{"compound": "In2 N5 Sc2 Y1", "space_group": "R3m, no. 160", "method": "HSE06", "cell volume per atom [Å³ per atom]": 12.4}
{"compound": "BaFI", "space_group": "P-6m2", "measured": "BaFI (P4/nmm): volume 28.74 Å³/atom (diffraction)", "method": "r2SCAN-L", "cell volume per atom [Å³ per atom]": 29.9}